DFT results

DFT (PBE) gives B11 AgTi [P4/nmm] a cell volume per atom of 17.5 A^3/atom. Experiment gives AgTi (P4/mmm) a volume of 17.17 Å³/atom (diffraction).